Computed values

- HgZn5Te6 (P3m1), neutral Zn interstitial, 36-atom cell, from the pure elements: rVV10 (remark: doubtful: it includes the strain energy of another functional's geometry) formation enthalpy 0.92 eV
- Sn2W4TeS7Se4 (P1), dopants far apart: DFT-HSE06 (remark: doubtful: the cells may differ in a second way, such as a distortion that only some of them made, so their differences needn't come from the stated change) calculated largest energy gap near the Fermi level 0.771 eV, calculated E_LUMO − E_HOMO 0.771 eV
- lanthanum scandate (LaScO3) (P-6m2), (11-20) surface, 17.8 Å thick film: HISS calculated band-gap energy 2.37 eV [measured: bulk LaScO3 (Pnma): band gap = 6.0 eV (onset of optical conductivity)]
- (11-20) RuSrGe3 surface (P63/mmc), 12.3 Å thick film: DFT-r2SCAN DOS within ~0.4 eV of E_F 0.444 states/eV per atom
- Lu2O2S (P-3m1): DD-PBE0+SOC calculated largest energy gap near the Fermi level 4.453 eV, calculated E_LUMO − E_HOMO 4.453 eV [measured: optical gap = 4.48 eV (at an unstated temperature, by diffuse reflectance, on a powder)]
- Sn4Ag3AuBa2 (P-4m2): r2SCAN+SOC DOS within ~0.4 eV of E_F 0.461 states/eV per atom
- Hf2Nb2S7Te (Cm): DFT (LDA) DOS within ~0.4 eV of E_F 0.474 states/eV per atom
- wurtzite aluminum nitride, lithium replacing aluminum, 1-in-36 replacement: N12 (remark: doubtful: it includes the strain energy of another functional's geometry) ΔE_sub 5.72 eV
- ZnCd3S2Se2 (Cmm2), neutral cadmium-site vacancy (site 1 of 2), relative to the pure elements, supercell of 32 atoms: PET-MAD-S 1.6 (machine-learned potential) formation enthalpy 3.65 eV
- InAl5P3Sb3 (P3m1), neutral P-on-Al antisite (site 4 of 5), 48-atom cell, from the pure elements: DFT-PBEsol (remark: doubtful) formation enthalpy 1.63 eV
- Al2PAs (Pmm2), tellurium replacing arsenic (site 3 of 3), 1-in-6 replacement: DFT-r2SCAN lattice parameter a 3.960 Å, lattice parameter b 3.960 Å, c 16.87 Å, ⟨d⟩ from the doped site to its 4 NNs 2.689 Å, atomic volume change ΔΩ/Ω_0 1.702 %
- strontium orthostannate (Sr2SnO4) (Cmce), gallium replacing tin, 1-in-4 replacement: B1WC calculated largest energy gap near the Fermi level 3.716 eV, M_tot per cell 1 Bohr magnetons, maximum local spin moment 0.253 Bohr magnetons [measured: undoped Sr2SnO4 (Cmce): optical gap = 4.6 eV (roughly, at an unstated temperature, by optical absorption)]
- Zn11RhLa (P-1), neutral hydrogen interstitial, relative to the pure elements, supercell of 26 atoms: r2SCAN+D3(BJ) formation enthalpy 0.15 eV
- FePt2Au (R-3m): EAM (force field) volume 14.4 A^3/atom
- (101) Pd2CoTi3 surface (P4/mmm), 10.8 Å thick film: DFT-PBEsol surface energy per unit area 2.37 J/m^2
- (110) C1b MnNiSb surface, 6.2 Å thick film: DFT-PBEsol DOS within ~0.2 eV of E_F 0.403 states/eV per atom, spin polarization around the Fermi energy 32.86 %, maximum local spin moment 3.761 Bohr magnetons
- chalcopyrite silver indium sulfide, bismuth replacing sulfur, 1-in-16 replacement: r2SCAN+D4 calculated largest energy gap near the Fermi level 0.531 eV, calculated E_LUMO − E_HOMO 0.531 eV [measured: undoped AgInS2 (tetragonal chalcopyrite, I-42d): band gap = 1.87 eV]
- Ni6Ti5Mg (C2/m), tantalum replacing titanium (site 2 of 3), 1-in-10 replacement: DFT-r2SCAN ΔE_sub 0.62 eV
- CdZnSeTe (I212121): DFT-HSE06 lattice parameter a 6.109 Å, lattice parameter b 6.111 Å, c 24.75 Å
- Al3B2As5 (Imm2): DFT-HSE06 lattice parameter a 3.715 Å, lattice parameter b 18.69 Å, c 5.436 Å, mass per unit volume 4.200 g/cc, mean nearest-neighbour (NN) spacing 2.208 Å, separation of the closest pair of atoms 2.090 Å
- Ru2SrO6 (P-31m), magnesium replacing strontium, 25% Mg doping: DFT-r2SCAN (remark: doubtful: the cells may differ in a second way, such as a distortion that only some of them made, so their differences needn't come from the stated change) lattice parameter a 5.125 Å, c 5.069 Å, ⟨d⟩ from the doped site to its 6 NNs 2.223 Å, atomic volume change ΔΩ/Ω_0 -6.223 %
- Sn3ZrS8 (P3m1): RS-DDH calculated largest energy gap near the Fermi level 2.061 eV, calculated E_LUMO − E_HOMO 2.061 eV
- chromium monosilicide (CrSi) (P4/nmm): DFT-PBEsol DOS within ~0.4 eV of E_F 0.461 states/eV per atom
- MAX-phase niobium gallium carbide, chlorine replacing carbon, 1-in-8 replacement: DFT-r2SCAN (remark: doubtful: the cell may not be fully relaxed) DOS within ~0.4 eV of E_F 0.459 states/eV per atom